DFT results

cubic YAuSb [F$\bar{4}$3m, No. 216] | DFT (r2SCAN) | volume 25.9 Å3/atom
In3SnBr5 [P-1] | r2SCAN+rVV10 | volume 32.5 Å3/atom
trigonal CaAlSnH [P3m1, No. 156] | r2SCAN+rVV10 | volume 20.4 Å3/atom
rock-salt LuSe [Fm-3m] | DFT (PBE) | volume 22.4 Å3/atom [observed: volume = 21.67 Å³/atom (diffraction)]
PtSnSb [P2/m] | DFT (r2SCAN) | volume 23.7 Å3/atom
monoclinic Zr$_{2}$OsPdAs$_{2}$ [P2$_{1}$/m, No. 11] | DFT (PBEsol) | volume 16.5 Å3/atom
monoclinic In$_{3}$SnCl$_{5}$ [Pc, No. 7] | r2SCAN+rVV10 | volume 30.5 Å3/atom
cubic Hf$_{3}$WC$_{4}$ [Pm$\bar{3}$m, No. 221] | DFT (PBEsol) | volume 11.6 Å3/atom
tetragonal KNi$_{2}$As$_{2}$ [I4/mmm, No. 139] | DFT (r2SCAN) | volume 20.1 Å3/atom
rhombohedral Ni$_{3}$RhAs$_{3}$Te$_{2}$ [R3m, No. 160] | DFT (r2SCAN) | volume 18.3 Å3/atom
Li3TcO5 [P21/m] | r2SCAN+rVV10 | volume 11.0 Å3/atom
triclinic InSnF$_{3}$ [P$\bar{1}$, No. 2] | optB86b-vdW | volume 19.9 Å3/atom
β-Li3N [P63/mmc], no spin | r2SCAN+rVV10 | volume 8.4 Å3/atom [observed: Li3N (P6/mmm): volume = 11.36 Å³/atom (diffraction)]
TlSrLuO4 [Pnma] | r2SCAN+rVV10 | volume 14.0 Å3/atom
trigonal CdGe$_{2}$I$_{6}$ [P$\bar{3}$1m, No. 162] | r2SCAN+D4 | volume 36.4 Å3/atom
monoclinic CaThTe$_{3}$ [C2/m, No. 12] | DFT (r2SCAN) | volume 39.0 Å3/atom
cubic Li$_{2}$CuSn [F$\bar{4}$3m, No. 216] | DFT (r2SCAN) | volume 15.3 Å3/atom [observed: volume = 15.49 Å³/atom (diffraction)]
α-GeTe | DFT (r2SCAN) | volume 28.0 Å3/atom [observed: GeTe (Fm-3m): volume = 27.16 Å³/atom (diffraction)]
cubic YMgCu$_{4}$ [F$\bar{4}$3m, No. 216] | DFT (r2SCAN) | volume 15.3 Å3/atom
LiSrAlF$_{6}$ (LiSAF) | r2SCAN+rVV10 | volume 12.5 Å3/atom
tetragonal CaPtAlSi$_{2}$ [I4mm, No. 107] | DFT (r2SCAN) | volume 18.4 Å3/atom
orthorhombic GdSeBr [Pmmn, No. 59] | r2SCAN+rVV10 | volume 31.3 Å3/atom
Ba3Cu6Sn2Sb4 [I4/mmm] | DFT (r2SCAN) | volume 23.6 Å3/atom
Th3In5Po2 [I4/mmm] | DFT (r2SCAN) | volume 29.3 Å3/atom
hexagonal Ba$_{2}$Sr$_{2}$Cu$_{13}$ [P6/mmm, No. 191] | DFT (PBE) | volume 23.4 Å3/atom
tetragonal CdTh(AsO$_{4}$)$_{2}$ [I$\bar{4}$m2, No. 119] | r2SCAN+rVV10 | volume 13.7 Å3/atom
tetragonal CdBeSiTe$_{4}$ [I$\bar{4}$, No. 82] | HSE06+D3 | volume 27.9 Å3/atom
cubic LiO [Fm$\bar{3}$m, No. 225] | DFT (PBE) | volume 8.7 Å3/atom [observed: LiO (P63/mmc): volume = 8.37 Å³/atom (diffraction)]
orthorhombic ScZrF$_{7}$ [P2$_{1}$2$_{1}$2, No. 18] | DFT (r2SCAN) | volume 13.2 Å3/atom
triclinic Th$_{3}$WN$_{6}$ [P1, No. 1] | DFT (r2SCAN) | volume 14.9 Å3/atom
orthorhombic CsLiSO$_{4}$ [Pnma, No. 62] | DFT (r2SCAN) | volume 16.1 Å3/atom [observed: volume = 16.19 Å³/atom (diffraction)]
B-V$_{2}$O$_{5}$ [C2/c, No. 15] | r2SCAN+rVV10 | volume 10.1 Å3/atom [observed: V2O5 (Pmmn): volume = 12.80 Å³/atom (292 K, diffraction)]